Calculated properties

Crystal, Space group, System, Theory, Calculated E_g^dir [eV], observed
silver antimony disulfide (AgSbS2), P2/c, "(001)-oriented surface, 5.4 Å thick film", HSE06, 1.702, "bulk AgSbS2 (miargyrite, monoclinic, Cc): band gap = 1.72 eV (powder, diffuse reflectance spectroscopy)"
Y2ScAlO6, P21/c, "(010) surface, 11.1 Å film", HSE12, 5.429, -